First-principles data

formula; symmetry; case; method; remark; result
Li15Cu8Si8; F-43m; pH: 7; a Pourbaix diagram (r²SCAN, with tabulated energies of ions and oxides); -; "Pourbaix decomposition energy at pH 7 and 0 V 2.23 eV per atom; fraction of non-O, non-H atoms dissolved or released as gas at pH 7 and 0 V 74 %; volume of oxygen-bearing solid decomposition products relative to the original volume at 0 V and pH 7 0.0"
Cs2SiH6; Fm-3m; -; r²SCAN+rVV10; -; "crystallographic density Dx 3.32 g/cc; energy relative to competing phases -122 meV/atom; energy of cohesion 2.58 eV per atom"
NaIn2AlF6; Fm-3m; -; DFT-HSE06; without LO-TO splitting; ω_max(Γ) 540 cm⁻¹
Na2CdBi intermetallic; Fm-3m; -; DFT-r2SCAN; -; "crystallographic density Dx 5.79 g/cc; energy relative to competing phases 133 meV/atom; energy of cohesion 1.63 eV per atom; density of states at the Fermi level 0.38 per eV per atom"
filled skutterudite LaFe4P12; -; -; DFT-r2SCAN; -; ΔHf -0.56 eV per atom
ScSeCl; P3m1; temperature: 600, doping: 21; r²SCAN's bands with HSE06's correction to the gap (with spin-orbit coupling); -; calculated Eg with SOC (negative values indicate band overlap) 2.90 eV
SrPd intermetallic; Fm-3m; -; DFT-r2SCAN; -; "crystallographic density Dx 5.51 g/cc; energy of cohesion 3.37 eV per atom; density of states at the Fermi level 0.041 per eV per atom"
lanthanum copper antimonide LaCuSb2; P4/nmm; -; phonons alone in PBEsol, at 300 K; -; electronic mean free path ℓ at T = 300 K 7.5 nm